Computed values

Formula; Space group; Theory; Least direct gap by evGW0 [eV]; experiment
Sb2 Te3 Zn4; P222_1, No. 17; evGW0 from r²SCAN; 2.05; -
CsRbAl6Ge2Sb4; Pm; evGW0 from r²SCAN; 0.89; -
Ru1 Te1 Zr1; F-43m, No. 216; evGW0 from r²SCAN; 1.56; -
F1 Mg1 O2 Y1; R3m, No. 160; evGW0 from r²SCAN; 6.74; -
Al1 Bi1 Te1 Zn1; R3m, No. 160; evGW0 from r²SCAN; 1.31; -
Ga2 Ge1 P4 Zn1; I-4, No. 82; evGW0 from r²SCAN; 2.05; -
Sb1 Sc1 Se3; R3m, No. 160; evGW0 from r²SCAN; 1.39; -
LiLa3Y3Al3Se14; P1; evGW0 from r²SCAN; 2.90; -
BiNbO4; C2/c; evGW0 from r²SCAN; 4.17; BiNbO4 (P-1): optical gap 3.36 eV (at an unstated temperature, by diffuse reflectance, on a polycrystal)